Computed values

| Compound | Space group | Theory | Result | measured |
|---|---|---|---|---|
| rhombohedral Bi$_{2}$Se$_{3}$ | R$\bar{3}$m | DFT (PBEsol) | isotropic shear modulus 20.4 GPa; isotropic Young's modulus 50.3 GPa; isotropic Poisson's ratio 0.230; elastic constant C11 82.6 GPa; elastic constant C12 23.1 GPa; elastic constant C13 18.0 GPa | Bi2Se3 (R-3m): Young's modulus = 110.2 GPa (Se-deficient, Bi-rich, c-axis-oriented film on InP(111), nanoindentation) |
| Ta2AlC MAX phase | P63/mmc | optB86b-vdW | isotropic shear modulus 125 GPa; isotropic Young's modulus 311 GPa; isotropic Poisson's ratio 0.241; elastic constant C11 346 GPa; elastic constant C12 120 GPa; elastic constant C13 134 GPa | shear modulus = 121 GPa (211 MAX phase), Young's modulus = 292 GPa (polycrystal, experiment), Poisson's ratio = 0.2 (211 MAX phase) |
| alpha-WB | I41/amd | optB88-vdW | isotropic shear modulus 190 GPa; isotropic Young's modulus 480 GPa; isotropic Poisson's ratio 0.264; elastic constant C11 542 GPa; elastic constant C12 236 GPa; elastic constant C13 235 GPa | WB (β, orthorhombic Bf CrB-type, Cmcm): Young's modulus = 608 GPa |
| clinopyroxene LiCrGe$_{2}$O$_{6}$ | P2$_{1}$/c | DFT (PBE) | isotropic shear modulus 55.2 GPa; isotropic Young's modulus 139 GPa; isotropic Poisson's ratio 0.259; elastic constant C11 182 GPa; elastic constant C12 77.5 GPa; elastic constant C13 62.8 GPa | - |
| B2 FeAl | - | r2SCAN meta-GGA | isotropic shear modulus 56.2 GPa; isotropic Young's modulus 144 GPa; elastic constant C11 112 GPa; elastic constant C12 98.8 GPa; elastic constant C13 85.3 GPa; elastic constant C33 270 GPa | Young's modulus = 250 GPa (B2, polycrystal, typical for 40-49 at.% Al) |
| rock salt SrO | - | revPBE+D3 | isotropic shear modulus 57.8 GPa; isotropic Young's modulus 142 GPa; isotropic Poisson's ratio 0.229; elastic constant C11 176 GPa; elastic constant C12 43.1 GPa; elastic constant C13 43.1 GPa | shear modulus = 59 GPa (rocksalt), Young's modulus = 143 GPa (cubic, 293 K, polycrystal average from single-crystal data), Poisson's ratio = 0.21 (cubic, polycrystal, 293 K), C11 = 170 GPa (298 K), C12 = 46 GPa (298 K) |
| hauerite (MnS$_{2}$) | - | DFT (PBE) | isotropic shear modulus 36.8 GPa; isotropic Young's modulus 87.1 GPa; isotropic Poisson's ratio 0.185; elastic constant C11 98.7 GPa; elastic constant C12 19.7 GPa; elastic constant C13 19.7 GPa | - |
| half-Heusler HfNiSn | F$\bar{4}$3m | vdW-DF-cx | isotropic shear modulus 83.3 GPa; isotropic Young's modulus 209 GPa; isotropic Poisson's ratio 0.251; elastic constant C11 263 GPa; elastic constant C12 78.3 GPa; elastic constant C13 78.3 GPa | shear modulus = 65.9 GPa (half-Heusler, isotropic polycrystal, printed as c44, RUS), Young's modulus = 161.1 GPa (half-Heusler, polycrystal, hot-pressed, RUS), Poisson's ratio = 0.223 (half-Heusler, polycrystal, RUS) |
| Ca3Cr2Si3O12 | Ia-3d | revPBE+D3 | isotropic shear modulus 87.6 GPa; isotropic Young's modulus 220 GPa; isotropic Poisson's ratio 0.254; elastic constant C11 286 GPa; elastic constant C12 80.5 GPa; elastic constant C13 80.5 GPa | shear modulus = 92 GPa (uvarovite, garnet, single crystal, 298 K), C11 = 304 GPa (uvarovite, garnet, single crystal, 298 K), C12 = 91 GPa (uvarovite, garnet, single crystal, 298 K) |
| mullite-type BiMn$_{2}$O$_{5}$ | - | rev-vdW-DF2 | isotropic shear modulus 72.2 GPa; isotropic Young's modulus 186 GPa; isotropic Poisson's ratio 0.291; elastic constant C11 173 GPa; elastic constant C12 107 GPa; elastic constant C13 95.7 GPa | - |
| SmAlO$_{3}$ perovskite | - | r2SCAN+rVV10 | isotropic shear modulus 127 GPa; isotropic Young's modulus 315 GPa; isotropic Poisson's ratio 0.242; elastic constant C11 328 GPa; elastic constant C12 107 GPa; elastic constant C13 118 GPa | shear modulus = 123 GPa (perovskite, isotropic aggregate) |
| diaspore (AlO(OH)) | - | B3LYP | isotropic shear modulus 113 GPa; isotropic Young's modulus 268 GPa; isotropic Poisson's ratio 0.190; elastic constant C11 306 GPa; elastic constant C12 98.0 GPa; elastic constant C13 60.7 GPa | shear modulus = 117.2 GPa (by Brillouin spectroscopy, on a single crystal) |
| spinel ZnGa2O4 | Fd-3m | r2SCAN+rVV10 | isotropic shear modulus 87.1 GPa; isotropic Young's modulus 229 GPa; isotropic Poisson's ratio 0.312; elastic constant C11 276 GPa; elastic constant C12 166 GPa; elastic constant C13 166 GPa | Young's modulus = 227 GPa (polycrystal) |
| AuIn2 | Fm-3m | BEEF-vdW | isotropic shear modulus 14.4 GPa; isotropic Young's modulus 38.7 GPa; isotropic Poisson's ratio 0.344; elastic constant C11 59.3 GPa; elastic constant C12 32.5 GPa; elastic constant C13 32.5 GPa | - |
| orthorhombic CsPbBr3 | Pnma | DFT (PBE) | isotropic shear modulus 6.58 GPa; isotropic Young's modulus 17.5 GPa; isotropic Poisson's ratio 0.329; elastic constant C11 26.5 GPa; elastic constant C12 10.2 GPa; elastic constant C13 16.0 GPa | Young's modulus = 15.8 GPa |
| A15 Cr$_{3}$Si | - | DFT (PBEsol) | isotropic shear modulus 167 GPa; isotropic Young's modulus 414 GPa; isotropic Poisson's ratio 0.242; elastic constant C11 519 GPa; elastic constant C12 142 GPa; elastic constant C13 142 GPa | shear modulus = 137 GPa, Young's modulus = 351 GPa, Poisson's ratio = 0.286, C11 = 415.5 GPa (single crystal, ultrasonic wave speeds), C12 = 98.7 GPa |